First-principles data

Calculations on Mg3ZnGe2Si2N8 (space group P1) with PBE yield a volume of 11 A^3/atom. With optB88-vdW, we obtain for 1T-tantalum disulfide a volume of 20 A^3/atom. In experiments on TaS2 (Fmm2), the volume is 35.06 Å³/atom (diffraction). Calculations on Pd4AgCuIn2 (space group Pm) with PBEsol yield a volume of 16 A^3/atom. Calculations on SiGe (space group Imm2) with PBE yield a volume of 22 A^3/atom. With r²SCAN, we obtain for Si4C (space group R3m) a volume of 16 A^3/atom. With MACE-MPA-0+D3(BJ) (machine-learned potential), we obtain for antimony trioxide (space group Pccn) a volume of 17 A^3/atom. Experiment gives Sb2O3 (Pccn) a volume of 16.50 Å³/atom (diffraction). Calculations on InAlPSb (space group R3m) with PET-OMat-S (machine-learned potential) yield a volume of 28 A^3/atom. Calculations on Hf5Zr (space group P-6m2) with PET-MAD-S 1.6 (machine-learned potential) yield a volume of 23 A^3/atom.